Computed values

## orthorhombic PbFeO(BO3) (Pnma, no. 62)
revPBE+D3 results
remark: D3 may have made this false
lattice constant a: 6.627 angstrom
unit-cell parameter b: 5.956 angstrom
lattice parameter c: 8.802 angstrom
lab value: a = 7.009, b = 5.941, c = 8.334 Å (293 K, diffraction, on the paper's own axes)

## demicheleite-(Cl) (BiSCl) (Pnma, no. 62)
SCAN results
average volume per atom: 26.4 Å3/atom
lab value: volume 25.33 Å³/atom (diffraction)

## KAg2SbS3 (P-1)
r2SCANh results
theoretical Eg: 2.64 eV

## orthorhombic cerium nickel carbide CeNiC2 (Amm2, no. 38)
DFT (PBE) results
average volume per atom: 13.1 Å3/atom